Formula & Space group & Theory & Calculated E_gap [eV] & experiment \\
\hline
ScZr3Co2 & Pmc21 & DFT-r2SCAN & 0.00 & - \\
kappa-Al2O3 & - & DFT-HSE06 & 7.00 & Al2O3 (alpha (corundum), R-3c): optical gap 8.7 eV (optical absorption) \\